First-principles data

silicon dioxide (I4̄2d, no. 122), +3% uniaxial strain along [110], other dimensions held / hybrid DFT (HSE06) / theoretical Eg (direct): 7.434 eV; vs experimental value: unstrained SiO2 (P42/mnm): optical gap 8.75 eV (single crystal, 290 K, optical absorption threshold)
MnPtO3 (R-3) / hybrid DFT (HSE06) / theoretical Eg (direct): 2.906 eV / maximum atom-resolved spin moment: 4.288 μ_B
Pb₃Zn₂STe₄ (Cm, no. 8) / B1WC / theoretical Eg (direct): 1.502 eV
Pb₃Hf₂TiO₉ (P3m1, no. 156) / M08-HX (remark: doubtful: the step to a band edge, which was taken from another method's bands, may not hold here) / theoretical Eg (direct): 7.143 eV
ordered In₀.₈Al₀.₂P (Imm2, no. 44), on the lattice of In4AlAs5 / B3LYP / theoretical Eg (direct): 1.307 eV; vs experimental value: In0.8Al0.2P (P63mc): band gap 1.8 eV (nanostructure, 300 K, broad cathodoluminescence peak assigned to the shell)
RbMgSb (P4/nmm), at 0.5 GPa / mBJ / theoretical Eg (direct): 1.786 eV
Zn5S2Te3 (R3m) / hybrid DFT (HSE06) / theoretical Eg (direct): 1.278 eV
antifluorite lithia, -3% biaxial strain in the (110) plane / DD-r²SCANH / theoretical Eg (direct): 9.480 eV